{"formula": "monoclinic GeSn", "sg": "P2/c, #13", "xc": "TPSS", "heat of formation [eV/atom]": 0.08}
{"formula": "ZrCl4", "sg": "P2/c", "case": "+0.75% shear strain between [010] and [001]", "xc": "LDA", "remark": "doubtful", "hole conductivity effective mass (directional harmonic mean) [m₀]": 1.361}
{"formula": "tetragonal CrB", "sg": "I41/amd", "lab value": "CrB (orthorhombic, Bf type, Cmcm): band gap 0 eV (metallic, no gap)", "xc": "rev-vdW-DF2", "calculated energy band gap [eV]": 0.00}
{"formula": "rhombohedral MgO2Zn", "sg": "R-3m, #166", "xc": "rigid-ion Morse (force field)", "total energy with respect to the P4mm structure [meV per atom]": -1.51}
{"formula": "rhombohedral Al2CeO6Pb", "sg": "R32, #155", "xc": "PBE", "mean atomic volume [Å3/atom]": 11.1}
{"formula": "monoclinic AlAsGaSb", "sg": "C2/m, #12", "xc": "PET-OMAD-S (machine-learned potential)", "heat of formation [eV/atom]": 0.01}
{"formula": "Ca4P2O", "sg": "I4/mmm", "xc": "r²SCAN", "shear modulus (VRH average) [GPa]": 48.31, "Hill-averaged Young's modulus [GPa]": 116.8, "elastic modulus C11 [GPa]": 150.2, "elastic modulus C12 [GPa]": 20.94, "elastic modulus C13 [GPa]": 31.84}
{"formula": "GaAl3O6", "sg": "Cm", "case": "+3.6% shear strain between [100] and [010]", "xc": "PBEsol", "electron band mass [m₀]": 0.36}
{"formula": "WMoS2Se2", "sg": "Cm", "case": "+1.2% shear strain between [010] and [001]", "xc": "PBE+D3(BJ)", "static relative permittivity": 13.6}
{"formula": "orthorhombic C6Mo5W", "sg": "Amm2, #38", "xc": "MACE-MPA-0 (machine-learned potential)", "remark": "without LO-TO splitting", "highest optical phonon frequency at Γ [cm^-1]": 611}
{"formula": "NbMoRuCo", "sg": "Pmmm", "xc": "LDA", "softest optical mode frequency at q = 0 (negative if unstable) [cm^-1]": 101.3}
{"formula": "Tl4Ga4SSe7", "sg": "Pm", "case": "+3% biaxial strain in the (001) plane", "xc": "vdW-DF-C09", "strain energy [meV per atom]": 10.57, "average in-plane stress (tensile positive) [GPa]": 1.922}
{"formula": "NaPt2", "sg": "Fd-3m", "case": "on the lattice of NaAg2", "xc": "r²SCAN", "softest optical mode frequency at q = 0 (negative if unstable) [cm^-1]": 65.39}
{"formula": "Cd4S3Se", "sg": "Cm", "case": "-1.5% biaxial strain in the (001) plane", "xc": "PBE", "mean atomic volume [Å3/atom]": 26.6}
{"formula": "rock-salt PbTe", "sg": "Fm-3m", "lab value": "band gap 0.31 eV (direct)", "xc": "r2SCAN+rVV10", "calculated energy band gap [eV]": 1.02}
{"formula": "hexagonal Co2KMg9", "sg": "P6/mmm, #191", "xc": "MACE-MPA-0 (machine-learned potential)", "remark": "without LO-TO splitting", "highest optical phonon frequency at Γ [cm^-1]": 284}
{"formula": "tetragonal Ca2O6SiTi", "sg": "P4/mmm, #123", "xc": "rigid-ion Morse (force field)", "remark": "without LO-TO splitting", "highest optical phonon frequency at Γ [cm^-1]": 862}
{"formula": "trigonal C3GeSi3Sn", "sg": "P3m1, #156", "xc": "PET-OMat-S (machine-learned potential)", "softest optical mode frequency at q = 0 (negative if unstable) [cm^-1]": 88.42}
{"formula": "ZrTiSe4", "case": "sheet, -1% biaxial strain in its plane", "xc": "LDA", "remark": "doubtful: the k-mesh, or the interpolation on it, may be too coarse", "work function [eV]": 5.45}
{"formula": "monoclinic BiSb3Se4Te2", "sg": "Pm, #6", "case": "+2.4% biaxial strain in the (001) plane", "xc": "PBE+D3", "mean atomic volume [Å3/atom]": 29.9}
{"formula": "monoclinic Pb3S3Se2Zn2", "sg": "Cm, #8", "xc": "PET-OMat-S (machine-learned potential)", "remark": "without LO-TO splitting", "highest optical phonon frequency at Γ [cm^-1]": 312}
{"formula": "trigonal AlCu2GaO4", "sg": "P-3m1, #164", "case": "+1% uniaxial strain along [11-20]", "xc": "revTPSS", "remark": "doubtful", "hole conductivity effective mass (directional harmonic mean) [m₀]": 2.731}
{"formula": "hexagonal Au4Cd6Rb", "sg": "P-6m2, #187", "xc": "PET-OMat-S (machine-learned potential)", "shear modulus (VRH average) [GPa]": 13.21, "Hill-averaged Young's modulus [GPa]": 36.48, "elastic modulus C11 [GPa]": 69.92, "elastic modulus C12 [GPa]": 44.93, "elastic modulus C13 [GPa]": 41.69, "elastic modulus C33 [GPa]": 63.64}
{"formula": "rhombohedral Hf2N5Nb2Zr", "sg": "R-3m, #166", "case": "-2% biaxial strain in the (0001) plane", "xc": "PBE", "remark": "doubtful", "strain energy [meV per atom]": 13.96}
{"formula": "monoclinic CsK4", "sg": "C2/m, #12", "xc": "LDA", "remark": "doubtful", "electronic DOS g(EF) [states/eV per atom]": 0.777}
{"formula": "trigonal CNb", "sg": "P3m1, #156", "lab value": "CNb (Fm-3m): volume 11.16 Å³/atom (diffraction)", "xc": "MACE-MPA-0 (machine-learned potential)", "remark": "doubtful: it relaxed to a cell whose proportions differ from the given one's by over 8%", "mean atomic volume [Å3/atom]": 12.9}
{"formula": "hexagonal HfN2Ti", "sg": "P-6m2, #187", "case": "-3% biaxial strain in the (10-10) plane, other dimensions held", "xc": "PBE", "density of states N(E) averaged over approximately EF ± 0.2 eV [states/eV per atom]": 0.628, "spin polarization ratio near the Fermi energy [%]": 10.16, "highest spin moment of any atom [Bohr magnetons]": 0.347}
{"formula": "monoclinic LaLuO3", "sg": "P21/m, #11", "xc": "PBE", "softest optical mode frequency at q = 0 (negative if unstable) [cm^-1]": 78.23}
{"formula": "Zn2SeTe", "sg": "P2/m", "case": "on the lattice of Mn2SeTe", "xc": "WC", "remark": "doubtful", "density of states N(E) averaged over approximately EF ± 0.4 eV [states/eV per atom]": 0.362}
{"formula": "orthorhombic Al2Cu4NbTi", "sg": "Pmm2, #25", "xc": "PBEsol", "mean atomic volume [Å3/atom]": 13.7}
{"formula": "TiSiC2", "sg": "P63mc", "case": "+3% uniaxial strain along [0001]", "xc": "LAK", "strain energy [meV per atom]": 10.96, "uniaxial stress (tension positive) [GPa]": 9.639}
{"formula": "orthorhombic Ag11CuSn4", "sg": "Pmm2, #25", "case": "-2.4% biaxial strain in the (001) plane", "xc": "PET-MAD-S 1.6 (machine-learned potential)", "mean atomic volume [Å3/atom]": 18.2}